DFT results

Within WC, TaP (space group P-6m2) is found to have a volume of 15.6 Å³ per atom.
Within PBEsol, PbGeSSe (space group Pmc21) (biaxial ε∥ = -0.5%, (010) plane) is found to have a volume of 23.4 Å³ per atom.
BaPbLaPO6 (space group F-43m) (biaxial ε∥ = +3%, (001) plane) was studied in PBEsol, where its volume equals 14.0 Å³ per atom.
Within PBE+D3(BJ), Bi2Te2Se (space group R-3m) is found to have a volume of 31.7 Å³ per atom.
Within MACE-MPA-0 (machine-learned potential), SnPbSi2O8 (space group Pmmm) is found to have a volume of 11.0 Å³ per atom.
Within PBEsol, TiW2NbSi4 (space group Pmm2) is found to have a volume of 14.7 Å³ per atom.
ordered Hf0.25Ti0.75N (space group R-3m) was studied in PET-OMAD-S (machine-learned potential), where its volume equals 9.8 Å³ per atom.
Within PBEsol, CsZn2Al2 (space group I4/mmm) is found to have a volume of 23.8 Å³ per atom.
Within WC, Sn3SSeTe (space group P3m1) is found to have a volume of 26.7 Å³ per atom.
Hf3ZrC4 (space group Cmmm) was studied in PET-MAD-S 1.6 (machine-learned potential), where its volume equals 12.7 Å³ per atom.
Within LDA, MgSnSeTe (space group P4/mmm) (-0.75% strain applied along the [110] axis) is found to have a volume of 25.7 Å³ per atom.
MoW2NbC4 (space group Pmm2) (at a pressure of 5 GPa) was studied in PBEsol, where its volume equals 10.3 Å³ per atom.
Sn2GeSiO8 (space group Cmmm) (-0.5% biaxial strain in the (010) plane) was studied in rigid-ion Morse (force field), where its volume equals 10.3 Å³ per atom.
ordered TaW0.5Mo0.5Si4 (space group Cmm2) was studied in PBEsol, where its volume equals 13.9 Å³ per atom.
ordered Sn0.5Si0.5O2 (space group F-43m) (at a pressure of 0.5 GPa) was studied in rigid-ion Morse (force field), where its volume equals 22.4 Å³ per atom.
NaPb (space group P4/mmm) was studied in revPBE, where its volume equals 30.8 Å³ per atom. In experiments on NaPb (I41/acd), the volume is 31.04 Å³/atom (diffraction).
Al6As (space group R-3m) was studied in PET-OMAD-S (machine-learned potential), where its volume equals 25.0 Å³ per atom.
Within GFN1-xTB (tight binding), InGa3N3As (space group P3m1) is found to have a volume of 16.4 Å³ per atom.
Within MACE-MPA-0 (machine-learned potential), h-MgO (space group P63/mmc) (+0.75% uniaxial strain along [0001]) is found to have a volume of 11.3 Å³ per atom. Measurements on unstrained MgO (Fm-3m) find a volume of 9.33 Å³/atom (298 K, diffraction).
α-Ga2O3 (space group R-3c) (biaxial ε∥ = +1.6%, (0001) plane) was studied in GFN1-xTB (tight binding), where its volume equals 10.6 Å³ per atom. As measured, unstrained Ga2O3 (C2/m) has a volume of 10.44 Å³/atom (273 K, diffraction).
Within r2SCAN, CdSnO2 (space group P21/m) (at a pressure of 4 GPa) is found to have a volume of 16.2 Å³ per atom.
trigonal Te (space group P3221) (+1.6% strain applied along the [1-100] axis) was studied in revPBE, where its volume equals 37.1 Å³ per atom. Measurements on unstrained Te (P3121) find a volume of 34.00 Å³/atom (diffraction).
BeHg3Zn2Se6 (space group Cm) was studied in PBEsol, where its volume equals 24.6 Å³ per atom.
NaNbSe2 (space group P63/mmc) was studied in PBEsol, where its volume equals 20.3 Å³ per atom. When NaNbSe2 (P63/mmc) is measured, the volume is 20.10 Å³/atom (diffraction).
ordered Zr0.5Ti0.5As (space group P-6m2) (P-6m2-ordered, unlike-pair fraction 9%) was studied in PBEsol, where its volume equals 18.4 Å³ per atom.
In2Al3NP4 (space group Cm) (biaxial ε∥ = +1%, (010) plane) was studied in PBEsol, where its volume equals 20.1 Å³ per atom.
Within PBE, ScAlAs2 (space group R-3m) is found to have a volume of 19.7 Å³ per atom.
PdBi (space group P63/mmc) was studied in PBE, where its volume equals 23.2 Å³ per atom. Experiment gives it a volume of 22.04 Å³/atom (diffraction).
Within LDA, RePt9 (space group P-6m2) (at 6 GPa) is found to have a volume of 14.4 Å³ per atom.
Ag2VNbO6 (space group Fm-3m) was studied in rSCAN, where its volume equals 11.6 Å³ per atom.
LiAlZr2Se6 (space group Pmm2) (at a pressure of 2 GPa) was studied in MACE-MPA-0 (machine-learned potential), where its volume equals 27.2 Å³ per atom.
Ti2TaWCo8 (space group P3m1) was studied in PBE, where its volume equals 12.3 Å³ per atom.